monoclinic Li2HfS3 [C2/m, no. 12]; r²SCAN; V/N: 17.8 Å³ per atom
Ti2ZnIn [P4/mmm]; r²SCAN; V/N: 17.4 Å³ per atom
La3RhSe2 [I4/mmm]; r²SCAN; V/N: 28.2 Å³ per atom
GaAl2P3 [Cc]; r2SCANh; V/N: 20.4 Å³ per atom
cubic Th [Fm-3m, no. 225]; r²SCAN; V/N: 32.0 Å³ per atom [expt.: volume 32.86 Å³/atom (diffraction)]
orthoenstatite-type MgGeO3; DFT-LDA; V/N: 10.9 Å³ per atom [expt.: MgGeO3 (C2/c): volume 10.88 Å³/atom (293 K, diffraction)]
orthorhombic BaCaGa4O8 [Imm2, no. 44]; HSEsol; V/N: 13.6 Å³ per atom [expt.: volume 14.01 Å³/atom (293 K, diffraction)]
orthorhombic LiCN [Pnma, no. 62]; r2SCANh; V/N: 17.4 Å³ per atom [expt.: volume 17.69 Å³/atom (diffraction)]
cubic ZrCu4In [F-43m, no. 216]; r2SCAN+rVV10; V/N: 14.4 Å³ per atom
hexagonal K2MnF6 [P6_3mc, no. 186]; HSE; V/N: 15.1 Å³ per atom
tetragonal Cu2GaAlS4 [I-4, no. 82]; r²SCAN; V/N: 18.5 Å³ per atom
Bi3SeS3 [P21/m]; r2SCAN+rVV10; V/N: 28.1 Å³ per atom
AgMg2GaTe4 [I-4]; HSE; V/N: 32.3 Å³ per atom
tetragonal MnPt2 [I4_1/amd, no. 141]; r²SCAN; V/N: 14.9 Å³ per atom
tetragonal Er5CuS4 [I4/m, no. 87]; r2SCAN+rVV10; V/N: 20.4 Å³ per atom
tetragonal SrZr4O9 [P4/n, no. 85]; HSE; V/N: 12.4 Å³ per atom
Nb8V [I4/mmm]; r²SCAN; V/N: 17.6 Å³ per atom
1T-HfS2; r2SCAN+rVV10; V/N: 22.4 Å³ per atom
ZnIn2SnSb4 [I-42m]; HSE06+D3; V/N: 31.7 Å³ per atom
lanarkite (Pb2O(SO4)); HSE; V/N: 16.1 Å³ per atom [expt.: volume 15.39 Å³/atom (diffraction)]
hexagonal Mn3NiP2 [P-62m, no. 189]; r²SCAN; V/N: 12.3 Å³ per atom
hexagonal LaCuSi [P6_3/mmc, no. 194]; GGA-PBEsol; V/N: 20.7 Å³ per atom [expt.: volume 21.41 Å³/atom (diffraction)]
orthorhombic ScHf2Sn [Cmcm, no. 63]; r²SCAN; V/N: 21.8 Å³ per atom
Cu2Al2TeS3 [C2]; HSE; V/N: 20.7 Å³ per atom
KOsF6 [R-3]; r2SCANh; V/N: 14.6 Å³ per atom [expt.: volume 15.14 Å³/atom (diffraction)]
Pa2ZnAl3 [P63/mmc]; r²SCAN; V/N: 19.3 Å³ per atom
mitrofanovite Pt3Te4 [R-3m, no. 166]; optB86b-vdW; V/N: 23.8 Å³ per atom [expt.: volume 23.21 Å³/atom (diffraction)]
MgZrN2 [I41/amd]; r²SCAN; V/N: 11.4 Å³ per atom
tetragonal Ca4SiAs [P4/mmm, no. 123]; r2SCAN+rVV10; V/N: 28.9 Å³ per atom
Ga3AlSb4 [P-43m]; HSE; V/N: 29.0 Å³ per atom
orthorhombic Hg2CdSe2S [Cmc2_1, no. 36]; r2SCAN+rVV10; V/N: 27.6 Å³ per atom
pyrite-type CuSe2; r²SCAN; V/N: 19.2 Å³ per atom [expt.: CuSe2 (Pnnm): volume 19.43 Å³/atom (diffraction)]